Co2NiPt [P4/mmm, #123]; PBEsol; V/N: 11.7 Å³/atom
beta-PbO [Pbcm]; rev-vdW-DF2; V/N: 19.6 Å³/atom [experiment: volume 19.08 Å³/atom (diffraction)]
ordered Si0.5Sn0.5 [Cm, #8], (001) biaxial strain, ε = -1%; PBE; V/N: 27.7 Å³/atom
ordered Si0.5Ge0.5 [Imm2, #44]; PBE; V/N: 22.1 Å³/atom
ordered NbAs0.5P0.5 [Pc, #7], uniaxial strain ∥ [100]: -0.5%; PBEsol; V/N: 16.3 Å³/atom
GaN3ScY [P3m1, #156]; LDA; V/N: 11.4 Å³/atom
HfS6SnZr [P3m1, #156]; PBE+D3(BJ); V/N: 21.9 Å³/atom
O6Sc2SnSr [R32, #155], 12 GPa; rigid-ion Morse (force field); V/N: 12.0 Å³/atom
ReW3 [Immm, #71]; r²SCAN; V/N: 15.7 Å³/atom
GeOTi2 [Cmmm, #65]; PBEsol; V/N: 14.0 Å³/atom
ordered W0.75Mo0.25SSe [P3m1, #156], uniaxial strain ∥ [1-100]: +2.4%; PBE+D3(BJ); V/N: 18.9 Å³/atom
W4MoN5 [P-6m2], -2% biaxial strain in the (0001) plane; PBEsol; V/N: 9.8 Å³/atom
C2MoTi [R-3m, #166], 9 GPa; CHGNet 0.3.0 (machine-learned potential); V/N: 9.9 Å³/atom
TiTaNbRu3 [Amm2], -1.2% biaxial strain in the (010) plane; r²SCAN; V/N: 15.1 Å³/atom
ordered ZnSe0.4Te0.6 [I-4m2, #119], uniaxial strain ∥ [001]: -1.5%; LDA; V/N: 25.4 Å³/atom
ordered W0.5Mo0.5 [Cmme, #67], (010) biaxial strain, ε = +1%; PBE; V/N: 16.1 Å³/atom
γ-MoC [P-6m2]; BLYP; V/N: 10.9 Å³/atom
Ta2WMo2 [I4mm], -0.75% biaxial strain in the (001) plane; PBEsol; V/N: 16.0 Å³/atom
zinc-blende cadmium(II) selenide [F-43m, #216]; vdW-DF-C09; V/N: 28.5 Å³/atom [experiment: CdSe (P63mc): volume 28.05 Å³/atom (diffraction)]
ordered Cd0.5Zn0.5Te [P-4m2, #115]; PET-MAD-S 1.6 (machine-learned potential); V/N: 31.7 Å³/atom
hexagonal molybdenum monophosphide; MACE-MPA-0 (machine-learned potential); V/N: 14.2 Å³/atom [experiment: volume 14.35 Å³/atom (diffraction)]
AgAu2Sn [P-6m2, #187], (0001) biaxial strain, ε = +1%; LDA; V/N: 20.6 Å³/atom
ordered Ga0.8In0.2N [R-3m, #166]; PET-OMat-S (machine-learned potential); V/N: 10.4 Å³/atom
face-centered cubic aluminium, (110) biaxial strain, ε = -3.6%; PBEsol; V/N: 15.8 Å³/atom [experiment: unstrained Al (Fm-3m): volume 16.60 Å³/atom (diffraction)]